First-principles data

| compound | symmetry | case | method | remark | result | experiment |
|---|---|---|---|---|---|---|
| cubic Cd1 Cs2 F6 Na1 | Fm-3m | - | MS1 | - | V/N 18.4 Å3/atom | - |
| orthorhombic Al5 Si1 | Cmmm | - | WC | - | average DOS within approximately ±0.2 eV of the Fermi level 0.401 states/eV per atom | - |
| NaTlTeSe4 | Cm | - | MACE-MPA-0 (machine-learned potential) | - | lowest zone-center optical phonon frequency (negative if imaginary) 24.32 cm^-1 | - |
| tetragonal C1 O1 Ru2 | I41/amd | - | HISS | doubtful: it relaxed to a cell whose proportions differ from the given one's by over 8% | computed band gap 0.00 eV | - |
| monoclinic Cd2 Hg2 S1 Se1 Te2 | Pm | - | HSE | - | V/N 31.3 Å3/atom | - |
| AlGaP2Te6Se2 | P1 | - | r²SCAN | - | formation energy from the elements -0.17 eV atom⁻¹ | - |
| L12 Pt3Sn | Pm-3m | - | HSE | - | average DOS within approximately ±0.2 eV of the Fermi level 0.230 states/eV per atom; average Fermi velocity 3.618 10⁵ m/s | - |
| MgPbSSe | P4/mmm | - | WC | - | formation energy from the elements -0.87 eV atom⁻¹ | - |
| AgInSn2 | P4/mmm | +6.75% shear strain between [100] and [001] | AM05 | - | lowest zone-center optical phonon frequency (negative if imaginary) 33.90 cm^-1 | - |
| FeAlH6 | R-3 | - | HSE03 | - | V/N 7.3 Å3/atom | - |
| Sc3Pd2Zn3 | P-62m | - | PET-OMAD-S (machine-learned potential) | - | formation energy from the elements -0.59 eV atom⁻¹ | - |
| rhombohedral Br2 I1 Na1 | R-3m | - | r²SCAN | - | static dielectric constant κ 7.9 | - |
| trigonal Se1 Te1 Ti1 | P-3m1 | in the HfSeTe lattice | HISS | - | computed band gap 0.00 eV | - |
| orthorhombic Au1 Sb2 | Pnnm | - | HSE | - | computed band gap 0.00 eV | Au1 Sb2 (Pa-3): band gap = 0 eV (a metal, no gap) |
| orthorhombic Cd1 S1 Se2 Te1 Zn3 | Amm2 | - | r²SCAN | - | V/N 24.8 Å3/atom | - |
| monoclinic Al1 As2 Ga3 In1 Sb3 | Cm | - | r²SCAN | - | harmonic mean of the directional hole effective masses 0.089 mₑ; maximum phonon frequency at Γ (simulation cell) 326.6 cm^-1; ΔH_mix relative to Ga4AlAs2Sb3 (Cm) and In4AlAs2Sb3 (Cm) 13.57 meV per atom | - |
| monoclinic Ba4 N2 S2 Sr1 | C2/m | - | r²SCAN | - | V/N 29.1 Å3/atom | - |
| tetragonal ordered Al0.8Ga0.2 | I4/m | in the Al4Si lattice | HSE | without LO-TO splitting | highest Γ-point phonon frequency 309 cm^-1 | - |
| hexagonal In1 Sc1 Se2 | P63/mmc | - | HSE03 | without LO-TO splitting | highest Γ-point phonon frequency 299 cm^-1 | - |
| tetragonal Cd1 Hg2 S4 Zn1 | I-42m | - | GGA-PBEsol | - | Debye characteristic temperature from elastic data 208.2 K | - |
| rhombohedral Cs2 K2 S1 Se1 | R3m | - | PET-OMAD-S (machine-learned potential) | - | ΔH_mix relative to Cs4SSe (R-3m) and K4SSe (R-3m) 31.65 meV per atom | - |
| tetragonal Pd2 Pt1 Si2 | P4/mbm | - | GGA-PBEsol | without LO-TO splitting | highest Γ-point phonon frequency 406 cm^-1 | - |
| BaLuPd2P2 | P-3m1 | on the lattice of BaLaPd2P2 | r²SCAN | - | (ρλ)_c 2327 10⁻¹⁶ Ω m² | - |
| delafossite AgInO2 | R-3m | +2% uniaxial deformation along [11-20] | GGA-PBEsol | - | cell parameter along the c axis 18.76 Å; density 7.185 g/cm3; average nearest-neighbour interatomic distance 2.090 Å; shortest center-to-vertex distance in the In coordination polyhedron 2.165 Å; maximum distance from In to its first-shell neighbors 2.187 Å; mean lateral strain ε_lat -0.516 % | unstrained AgInO2 (R-3m): a = 3.277, c = 18.878 Å (diffraction) |